Computed values

Q: What does r²SCAN give for CaMgGe2O6 (C2/c)?
A: The shear modulus μ is 59 GPa and the Young's modulus is 149 GPa.

Task: estimate the HSE06 result for Ag<sub>2</sub>CdSnTe<sub>2</sub>Se<sub>2</sub> (C2).
Answer: calculated energy band gap 0.67 eV

Q: What does HSE06 give for RhSbS (P2<sub>1</sub>3)?
A: The atomic volume is 18.2 A^3/atom.

Q: What does r²SCAN give for Mo<sub>5</sub>B<sub>3</sub> (I4/mcm)?
A: The elongation of the Wulff shape is 1, the equilibrium crystal shape (ECS) flatness is 1.08, the Wulff area ratio A<sub>hkl</sub>/A<sub>total</sub> for the dominant form is 41 %, the surface energy weighted by Wulff facet area fractions is 3.12 J/m², the formation energy of a 5 nm nanoparticle is -0.087 eV/atom and the sphericity of the Wulff shape is 0.97.

Q: What does r²SCAN give for YZrO<sub>3</sub> (C2)?
A: The shear modulus μ is 81 GPa and the Young's modulus is 209 GPa.

Task: estimate the r2SCAN+rVV10 result for silicon(IV) sulfide (SiS<sub>2</sub>) (P2<sub>1</sub>/c).
Answer: calculated energy band gap 3.44 eV

Task: estimate the HSE06 result for KTP-type KSnO(AsO<sub>4</sub>).
Answer: atomic volume 15.6 A^3/atom

Task: estimate the r²SCAN result for Sr2YTaO6 (P21/c).
Answer: formation energy per atom -3.48 eV/atom

Task: estimate the r2SCAN+rVV10 result for Ga<sub>4</sub>GeSb<sub>2</sub>Se (I-4).
Answer: magnetization M 0.00 μB/atom

Task: estimate the r²SCAN result for Ba<sub>6</sub>Ga<sub>7</sub>O<sub>16</sub> (100) (I-43d).
Answer: specific surface energy 0.57 J/m²

Task: estimate the r²SCAN result for ZrPd<sub>5</sub>Ge (P4/mmm).
Answer: atomic volume 16.1 A^3/atom

Q: What does HSE06 give for MgIn<sub>2</sub>GeN<sub>4</sub> (I-42m)?
A: The calculated smallest valence-to-conduction band separation at the same k-point is 1.95 eV.

Task: estimate the HSE06 result for sodium metaphosphate (NaPO<sub>3</sub>) (P-1).
Answer: calculated smallest valence-to-conduction band separation at the same k-point 7.33 eV

Task: estimate the HSE06 result for skippenite (Bi<sub>2</sub>TeSe<sub>2</sub>).
Answer: calculated energy band gap 1.19 eV
Measurements on Bi2TeSe2 (alloy, R-3m) find a band gap of 0.25 eV (ARPES at 10-80 K).

Q: What does r²SCAN give for Bi3SbTe6 (R3m)?
A: The B<sub>0</sub> is 21 GPa.

Task: estimate the LDA result for Y<sub>6</sub>C<sub>2</sub>N (10-1) (C2/m) (remark: perhaps lowered by a distortion).
Answer: specific surface energy 1.28 J/m²

Q: What does the study of doping limits (r2SCAN, against HSE06's band edges) give for ordered Sn<sub>0.5</sub>Ge<sub>0.5</sub>O<sub>2</sub> (I4<sub>1</sub>md)?
A: The p-type pinning level E<sub>pin</sub> − E<sub>VBM</sub> is 0.90 eV and the n-type doping limit below the CBM is -1.72 eV.

Q: What does r2SCAN+rVV10 give for Ba2In5P5 (Pnma)?
A: The magnetization M is 0.00 μB/atom.

Q: What does HSE06 give for Ba<sub>3</sub>Al<sub>2</sub>O<sub>6</sub> (I4/mmm)?
A: The calculated smallest valence-to-conduction band separation at the same k-point is 3.06 eV.

Q: What does r²SCAN give for the (211) surface of Co (Fm-3m)?
A: The specific surface energy is 2.69 J/m².
In the lab, Co (Fm-3m) shows a mean surface energy of 2.282 J/m² (high temperature, near melting point).

Q: What does r²SCAN give for Hf<sub>2</sub>TiC<sub>3</sub> (10-12) (P-3m1)?
A: The electron work function is 4.26 eV.

Q: What does r2SCAN, against HSE06's band edges give for a substitutional Co impurity at the C site (Co<sub>C</sub>) in ZnH<sub>2</sub>C<sub>4</sub>O<sub>4</sub> (C2/c)?
A: The donor ionisation energy (E<sub>C</sub> − E<sub>D</sub>) is 1.87 eV, the depth of the defect's deepest level from the nearer band edge is 1.87 eV, the defect emission peak energy is 2.12 eV and the classical barrier for nonradiative carrier capture is 1.61 eV.

Q: What does r²SCAN give for the (001) surface of Ba2(CN2)I2 (C2/m)?
A: The valence band maximum below the vacuum level is 6.28 eV.

Q: What does HSE06 give for AgMg<sub>2</sub>GaTe<sub>4</sub> (I-42m)?
A: The calculated smallest valence-to-conduction band separation at the same k-point is 2.13 eV and the calculated electronic band gap E<sub>g</sub> with SOC included is 1.90 eV.